Calculated properties

Task: estimate the DFT-PBEsol result for Pb2Sn2SSe3 in Pmm2, orthorhombic.
Answer: lowest optical phonon at the zone centre (negative if imaginary) -89.65 cm⁻¹

Task: estimate the MS-B86bl result for Hg2SnGeAs4 in I-4.
Answer: volume 27.2 Å³ per atom

Task: estimate the DFT-PBEsol result for Rh5Ni in P4/mmm, tetragonal (-2% uniaxial strain parallel to [001]).
Answer: lowest optical phonon at the zone centre (negative if imaginary) 106.3 cm⁻¹

Task: estimate the DFT-PBEsol result for BaMgCu2P2 in P-3m1, trigonal.
Answer: lowest optical phonon at the zone centre (negative if imaginary) 77.69 cm⁻¹

Q: What does DFT-r2SCAN give for Ga2AsSb in P-4m2, tetragonal ((001)-plane biaxial strain: +2.25%, cell clamped out of plane)?
A: The energy relative to the unstrained cell is 10.61 meV/atom and the mean in-plane stress, positive in tension is 2.904 GPa.

Q: What does DFT-HSE06 give for Ti7TaC4 in R3m?
A: The density of states within about 0.4 eV of the Fermi level is 0.355 states/eV per atom, the shear modulus (Hill average) is 74.97 GPa, the Young's modulus (Hill average) is 194.8 GPa, the elastic constant C11 is 304.6 GPa, the elastic constant C12 is 109.6 GPa and the elastic constant C13 is 71.93 GPa.

Q: What does DFT-r2SCAN give for LaFeNiSi2 in I-4m2, tetragonal?
A: The density of states within about 0.2 eV of the Fermi level is 0.629 states/eV per atom.

Q: What does DFT-r2SCAN give for NiCuAl in Amm2, orthorhombic?
A: The density of states within about 0.2 eV of the Fermi level is 0.349 states/eV per atom.

Task: estimate the rVV10 result for HfSnS3Se in Cm, monoclinic (remark: doubtful: it relaxed to a cell whose proportions differ from the given one's by over 8%).
Answer: formation energy -1.03 eV per atom

Task: estimate the DFT-r2SCAN result for AlSb (P = 2 GPa).
Answer: calculated band gap 1.44 eV
Experimentally, AlSb (sphalerite, F-43m) at ambient pressure has a band gap of 1.58 eV (300 K, indirect).

Q: What does DFT-HSE06 give for Cu2HgSiSe4 in I-42m, tetragonal (ε_biax = -4.5% in the (001) plane)?
A: The strain normal to the (001) plane is 5.736 %.

Task: estimate the MACE-MPA-0 (machine-learned potential) result for Ca6InGaO2 in Fm-3m, cubic.
Answer: shear modulus (Hill average) 30.43 GPa, Young's modulus (Hill average) 76.64 GPa, highest zone-centre vibration of the computed cell 298.9 cm⁻¹, Poisson's ratio (Hill average) 0.259, longitudinal speed of sound in a polycrystal 5.327 km/s and transverse speed of sound in a polycrystal 3.036 km/s

Q: What does DFT (LDA) give for Nb2Fe3Sn2 in R3m?
A: The mean electron effective mass is 0.34 electron masses.

Task: estimate the PET-MAD-S 1.6 (machine-learned potential) result for Sr2PdPtSn6 in Amm2, orthorhombic.
Answer: shear modulus (Hill average) 17.41 GPa, Young's modulus (Hill average) 47.77 GPa, highest zone-centre vibration of the computed cell 193.7 cm⁻¹, energy of mixing from SrPdSn3 and SrPtSn3 in the I4mm structure 0.398 meV/atom, Poisson's ratio (Hill average) 0.372 and longitudinal speed of sound in a polycrystal 3.379 km/s

Task: estimate the WC result for Ir4As4Se3S in R3, rhombohedral (remark: doubtful: it includes the strain energy of another functional's geometry).
Answer: formation energy -0.56 eV per atom

Q: What does DFT-HSE06 give for 2H-CuAlO2 in P63/mmc, hexagonal?
A: The calculated band gap is 3.50 eV.

Task: estimate the DFT-HSE06 result for Y3Ni2O6 in I4/mmm, tetragonal (remark: doubtful: it includes the strain energy of another functional's geometry).
Answer: formation energy -2.72 eV per atom

Task: estimate the OFR2 result for LuPd2Ga2 in I4/mmm, tetragonal (remark: doubtful: it includes the strain energy of another functional's geometry).
Answer: formation energy -0.72 eV per atom

Task: estimate the BEEF-vdW result for MgY2Te4 in R-3m, rhombohedral.
Answer: formation energy -1.20 eV per atom

Q: What does DFT-PBEsol give for CdSiF6 in R-3, rhombohedral (remark: without LO-TO splitting)?
A: The highest zone-center phonon frequency is 688 cm⁻¹.

Q: What does DFT-HSE06 give for Ga2AlInP4 in Amm2, orthorhombic?
A: The formation energy is -0.50 eV per atom.

Task: estimate the DFT-r2SCAN result for NaLiCu2S2 in Imm2, orthorhombic.
Answer: hole mass (harmonic mean over directions) 0.330 m_e, highest zone-centre vibration of the computed cell 352.4 cm⁻¹ and energy of mixing from NaCuS and LiCuS in the P63/mmc structure 14.41 meV/atom

Task: estimate the DFT-r2SCAN result for Y4GaN5 in C2/m, monoclinic.
Answer: mean electron effective mass 0.30 electron masses

Q: What does PET-MAD-S 1.6 (machine-learned potential) give for AgHg2BSe2S2 in Pmn21, orthorhombic?
A: The formation energy is -0.26 eV per atom.

Task: estimate the PET-OMat-S (machine-learned potential) result for Cu2In2Te3S in C2.
Answer: shear modulus (Hill average) 19.49 GPa, Young's modulus (Hill average) 51.36 GPa, Poisson's ratio (Hill average) 0.318, longitudinal speed of sound in a polycrystal 3.606 km/s, transverse speed of sound in a polycrystal 1.864 km/s and elastic Debye temperature 203.2 K

Task: estimate the DFT-HSE06 result for B3 MgS.
Answer: volume 22.7 Å³ per atom
Measurements on MgS (Fm-3m) find a volume of 17.61 Å³/atom (diffraction).

Q: What does HSE06+D3(BJ) give for 1T-HfSe2 in P-3m1 (-1.2% biaxial strain in the (0001) plane)?
A: The calculated band gap is 0.96 eV.
When unstrained HfSe2 (P-3m1) is measured, the band gap is 1.1 eV.

Task: estimate the PET-OMat-S (machine-learned potential) result for SrZn2P in I-4m2, tetragonal (remark: without LO-TO splitting).
Answer: highest zone-center phonon frequency 248 cm⁻¹

Q: What does DFT-PBEsol give for CaIrAs in P-6m2, hexagonal?
A: The formation energy is -0.66 eV per atom.

Q: What does PBEsol+DMFT give for TaFePtPd in I-4m2, tetragonal (ε_biax = +1% in the (001) plane)?
A: The calculated band gap is 0.00 eV.

Task: estimate the r²SCAN+D3(BJ) result for PS in C2/c, monoclinic (P = 1 GPa).
Answer: volume 21.7 Å³ per atom
When PS (C2/c) at ambient pressure is measured, the volume is 23.57 Å³/atom (diffraction).

Q: What does DFT-HSE06 give for MgGeP2O8 in C2/m, monoclinic?
A: The calculated smallest direct gap is 5.647 eV.